- Fe5GeNi6 [Immm]: DFT-r2SCAN mean atomic volume 11.3 Å^3/atom
- pyrochlore indium germanate: DFT-r2SCAN mean atomic volume 10.5 Å^3/atom [experiment: In2Ge2O7 (C2/m): volume = 12.73 Å³/atom (300 K, diffraction)]
- orthorhombic perovskite scandium aluminate: DFT-r2SCAN mean atomic volume 9.3 Å^3/atom [experiment: volume = 9.30 Å³/atom (293 K, diffraction)]
- ordered ZnTe0.5Se0.5 [R3m]: r2SCAN+rVV10 mean atomic volume 25.2 Å^3/atom
- ordered Ta0.5Nb0.5Al3 [P4/mmm]: DFT-r2SCAN mean atomic volume 15.7 Å^3/atom
- thorium digermanide (ThGe2) [Cmcm]: DFT-r2SCAN mean atomic volume 23.6 Å^3/atom
- Co7Fe3 [C2/m]: DFT-r2SCAN mean atomic volume 11.2 Å^3/atom
- CaGa4Pt [Cmcm]: DFT-r2SCAN mean atomic volume 18.4 Å^3/atom
- C3CrSc2 [Pbam]: DFT-r2SCAN mean atomic volume 11.1 Å^3/atom [experiment: volume = 11.17 Å³/atom (diffraction)]
- CaMg5Zn2 [Immm]: DFT-r2SCAN mean atomic volume 22.2 Å^3/atom
- Lu4O9Sr3 [R32]: DFT-r2SCAN mean atomic volume 15.3 Å^3/atom
- Nb4O5 [P42/nmc]: DFT-r2SCAN mean atomic volume 11.9 Å^3/atom [experiment: volume = 11.83 Å³/atom (diffraction)]
- MAX-phase niobium gallium carbide: DFT-r2SCAN mean atomic volume 14.5 Å^3/atom
- GaLa3Se2 [Immm]: r2SCAN+rVV10 mean atomic volume 29.2 Å^3/atom
- In2Nb2O7 [P1]: DFT-r2SCAN mean atomic volume 15.3 Å^3/atom
- CuGe2As3 [Cc]: r2SCAN+rVV10 mean atomic volume 21.7 Å^3/atom
- MnNi2 [I41/amd]: DFT-r2SCAN mean atomic volume 11.5 Å^3/atom
- Ba2Ga3Ge [P-6m2]: DFT-r2SCAN mean atomic volume 28.3 Å^3/atom
- 1T-niobium ditelluride: r2SCAN+rVV10 mean atomic volume 27.2 Å^3/atom [experiment: NbTe2 (C2/m): volume = 26.20 Å³/atom (diffraction)]
- Pd9TaY2 [P4/mmm]: DFT-r2SCAN mean atomic volume 16.5 Å^3/atom
- AuTl2 [I4/mcm]: DFT-r2SCAN mean atomic volume 25.6 Å^3/atom [experiment: volume = 24.60 Å³/atom (diffraction)]
- chalcopyrite zinc germanium phosphide: DFT-r2SCAN mean atomic volume 19.9 Å^3/atom [experiment: volume = 20.05 Å³/atom (diffraction)]
- Si2Se [Cmcm]: r2SCAN+rVV10 mean atomic volume 22.8 Å^3/atom
- HfN2Ti2 [Immm]: DFT-r2SCAN mean atomic volume 12.3 Å^3/atom